Calculated properties

Formula, Symmetry, System, Theory, Volume [Å³/atom], measured
Sr2BiTaO6, Pmm2, at 2 GPa, LDA, 15.7, -
HfIr₃Rh₃As₄, Amm2, -1% isotropic strain within the (100) plane, PBE, 15.8, -
TiNbN₂, C2/m, "ε_[010] = -1.5%, uniaxial", rSCAN, 10.2, -
ZrTiO₄, P4̄m2, at 20 GPa, r²SCAN, 9.7, -
B₂NP, R3m, -, PBE, 8.9, -
PdAuSn₂, P3̄m1, "ε_[0001] = +0.75%, uniaxial", PBE, 22.2, -
Li₂TaNbO₆, R3, "ε_[0001] = -1%, uniaxial", PBEsol, 10.5, -
CsCl-type LaHg, Pm-3m, +1.5% biaxial strain in the (001) plane, CHGNet 0.3.0 (machine-learned potential), 30.3, unstrained LaHg (Pm-3m): volume 28.25 Å³/atom (diffraction)
antiperovskite Ca3BiN, Pm-3m, -, revTPSS, 23.6, volume 23.36 Å³/atom (diffraction)
Pd₂Ge, P6₃/mmc, -, PBE, 15.5, -
SrPbBr₄, P4/nmm, -, MACE-MPA-0+D3(BJ) (machine-learned potential), 33.0, -
ScHg2Se3F, P-6m2, -, PET-OMat-S (machine-learned potential), 20.9, -
Cs₂CoAsI, Ima2, -, LDA, 33.9, -
Hg₄S₂TeSe, P4̄m2, +3.6% isotropic strain within the (110) plane, PBEsol, 28.9, -
AuInSn₃, Cc, -, r²SCAN, 25.2, -
Ta₂TiVC₄, P2/m, -, MACE-MPA-0 (machine-learned potential), 10.4, -
L12 FeNi₃, -, -, PBE, 11.1, volume 11.14 Å³/atom (diffraction)
rhombohedral BiFeO₃, R3c, at 5 GPa, r²SCAN, 12.0, "BiFeO3 (R3c) at ambient pressure: volume 12.46 Å³/atom (298 K, diffraction)"
Gd₃Ni₄Si₂P₂, Immm, -, PBE+U, 16.4, -
CdSnO₂, P4/nmm, at 0.5 GPa, r²SCAN+rVV10, 15.7, -
Pb2STe, C2/m, -, PBEsol, 29.4, -
Ga₆N₅P, Cm, -, MACE-MPA-0 (machine-learned potential), 13.1, -
Au₂Ag₃Zn₃, P4mm, -, PBEsol, 15.7, -
Y4MgZnS8, F-43m, +1.5% uniaxial strain along [111], PBEsol, 23.6, -